r2SCAN+U gives monoclinic KBaMnFeVO₅(PO₄) (C2/m) a theoretical density of 3.76 g cm⁻³.

HSE predicts that Na4MgIn2TiS8 (C2/m) has a theoretical density of 3.37 g cm⁻³ and an energy above the lowest-energy combination of other phases of 19 meV atom⁻¹.

r2SCAN+rVV10 predicts that trigonal Pt₂Ga₂Te₅ (P3m1) has an average volume per atom of 26.3 Å³ per atom.

r²SCAN predicts that orthorhombic V₂NiH₆ (Immm) has an average volume per atom of 6.3 Å³ per atom.

r²SCAN predicts that tetragonal CuCdO₂ (I4₁/a) (remark: the magnetic order is undecided) has a total magnetic moment per atom of 0.00 Bohr magnetons per atom.

r2SCANh predicts that CsCl-type strontium oxide has a calculated smallest direct band-gap energy E_g,dir of 4.19 eV, a theoretical density of 5.80 g cm⁻³ and an energy above the lowest-energy combination of other phases of 381 meV atom⁻¹. Experiment gives SrO (Fm-3m) a smallest direct gap of 5.79 eV (at X, at an unstated temperature, by optical measurements, on a single crystal). Experiment gives SrO (rock-salt, Fm-3m) a density of 5.1 g/cm³.

r2SCAN+U predicts that triclinic Mg₂Pd₃Ti₂O₁₂ (P-1) has a calculated bandgap energy of 1.73 eV.

r²SCAN predicts that monoclinic Tl₂Sn₂TaO₅ (P2₁/c) has an enthalpy of formation of -1.75 eV per atom.

r2SCAN+U+rVV10 gives orthorhombic CoSnF₇ (Imma) an enthalpy of formation of -2.37 eV per atom.

the learned potential PET-MAD, at its own relaxed structure and not DFT's gives rhombohedral ZrSi₂N₄ (R-3) a V_0 (MLIP-relaxed structure) of 12.06 Å³ per atom, a formation energy ΔE_f with structures relaxed and evaluated by a machine-learned interatomic potential of -1.359 eV per atom and a formation energy with respect to competing phases, with relaxations and energies from the same ML interatomic potential of 96 meV atom⁻¹.

r²SCAN predicts that monoclinic Y₅Ni₂(20-1) surface (C2/c) (spin-restricted) has a work function of 3.21 eV.

r²SCAN predicts that orthorhombic NaLiCdGe (Pnma) has an average volume per atom of 21.0 Å³ per atom.

a learned potential, on a structure that the potential relaxed and DFT didn't predicts that orthorhombic YCo₂Tl (Pmma) has a volume after relaxation with a machine-learning interatomic potential instead of DFT of 18.03 Å³ per atom, a formation energy from a machine-learning potential on its own relaxed structure without DFT relaxation of -0.224 eV per atom and a MLP-predicted formation energy with respect to competing phases for a structure relaxed by the MLP only, without DFT of 55 meV atom⁻¹.

r²SCAN gives orthorhombic VWSi₂ (Pmma) (remark: the magnetic order is undecided) a total magnetic moment per atom of 0.09 Bohr magnetons per atom.

r²SCAN predicts that TaFeCoAl (F-43m) has a total magnetic moment per atom of 0.00 Bohr magnetons per atom.

r²SCAN gives the (10-12) surface of Ca2MgS3 (P-3m1) an E_vac − E_VBM of 5.19 eV.